Calculated properties

formula; space group; case; functional; remark; V/N [Å3/atom]; experiment
In3GaN4; I-42m; -; SOGGA11; -; 15; -
Cu2GaBiO6; R3; -; DFT-PBEsol; -; 11; -
cubic ordered Mg₀.₂₅Hg₀.₇₅S; P-43m, No. 215; -; TM; -; 25; -
trigonal TiSn₂S₂Se₄; P-3m1, No. 164; under biaxial strain of +1.5% in the (0001) plane; MACE-MPA-0+D3(BJ) (machine-learned potential); -; 24; -
tetragonal AlGa₂InP₄; I-4, No. 82; -; DFT (LDA); -; 21; -
Cd3HgZn2Te6; Cm; +1% biaxial strain in the (100) plane; Stillinger-Weber (force field); -; 32; -
KCu2NbS4; Ama2; -; r2SCAN+SOC; -; 24; -
Sc3In2YN6; P-3m1; -; DFT (r2SCAN); -; 12; -
Fe2AlGaGe2; P4mm; -; hybrid DFT (HSE06); -; 14; -
LaCuIn; P63/mmc; -; SCAN+rVV10; doubtful: it relaxed to a cell whose proportions differ from the given one's by over 8%; 24; -
cubic SnZnBa₂; Fm-3m, No. 225; -; PBEsol+SOC; -; 34; -
tetragonal Pd₂Ta₃; I4/mmm, No. 139; under biaxial strain of +2% in the (001) plane; SevenNet-0 (machine-learned potential); -; 17; -
Pb3SnSe2S2; C2/m; -; HISS; -; 27; -
PdPt2Bi2; R-3m; +2% biaxial strain in the (0001) plane; SevenNet-0 (machine-learned potential); -; 22; -
monoclinic ZrHf₃N₄Se₂; Cm, No. 8; -; hybrid DFT (HSE06); -; 15; -
antifluorite Mg₂Si; -; under biaxial strain of +3% in the (110) plane; PBEsol+D3(BJ); -; 21; unstrained Mg2Si (Fm-3m): volume = 21.22 Å³/atom (diffraction)